Computed values

At the PET-OMAD-S (machine-learned potential) level, S2ScSr (space group R-3m) (constrained to the CaScS2 lattice) shows a shear modulus (Hill average) of 56.67 GPa, a Young's modulus (Hill average) of 145.0 GPa, an elastic constant C11 of 174.1 GPa, an elastic constant C12 of 57.47 GPa, an elastic constant C13 of 89.64 GPa and an elastic constant C33 of 164.6 GPa.
According to LDA, Hf2NbTl (space group Cmcm) (remark: doubtful: it includes the strain energy of another functional's geometry) has a formation energy of -0.03 eV/atom.
According to r2SCAN+rVV10, MnP-type NiSi (+6.75% shear deformation between [001] and [010]) has a density of states within about 0.2 eV of the Fermi level of 0.289 states/eV per atom.
At the PET-OMat-S (machine-learned potential) level, CaFeGe2Ir (space group I-4m2) shows a shear modulus (Hill average) of 50.51 GPa, a Young's modulus (Hill average) of 130.6 GPa, an elastic constant C11 of 178.7 GPa, an elastic constant C12 of 61.33 GPa, an elastic constant C13 of 80.81 GPa and an elastic constant C33 of 144.6 GPa.
At the PBEsol level, C4WZr4 (space group I4/m) shows a bulk modulus of 218 GPa.
At the r2SCAN+D3(BJ) level, C3H8ClNO4 (space group P21/c) (at 2 GPa) shows a volume of 8.2 Å³/atom. As measured, C3H8ClNO4 (P21/c) at ambient pressure has a volume of 9.71 Å³/atom (293 K, diffraction).
According to rVV10, C6H8N2O2 (space group P21/c) (-2% biaxial strain in the (010) plane) has an energy relative to the unstrained cell of 0.873 meV/atom and a mean in-plane stress, positive in tension of -0.868 GPa.
According to LDA+U, F3MnTl (space group Pm-3m) (+2% strain applied along the [001] axis) has an electron effective mass of 0.45 m_e.
According to PBEsol, SrCu4Sb4 (space group I4/m) has a calculated band gap of 0.00 eV.
According to mBJ, Na4O5Se (space group I4) (constrained to the Na4TeO5 lattice) has an electron effective mass of 1.13 m_e.
According to HSE12, AgAsLi2S3Se (space group Cm) (ε_biax = +2.4% in the (100) plane) has a calculated smallest direct gap of 3.096 eV.
According to GAM, W8Pt (space group I4/mmm) (at 16 GPa) has a density of states within about 0.2 eV of the Fermi level of 0.726 states/eV per atom.
According to PBEsol, O8ScTa2Y (space group I-4) has a volume of 11.4 Å³/atom.
According to SCAN+rVV10, AlBiInP (space group P3m1) has a formation energy of -0.10 eV/atom.
According to PBEsol, Pb4Zn2Se3Te3 (space group Cm) (at 1.5 GPa) has a calculated smallest direct gap of 0.379 eV.
At the rev-vdW-DF2 level, Ge2H2S3 (space group R-3) (ε_biax = -0.75% in the (0001) plane) shows an electron effective mass of 0.70 m_e.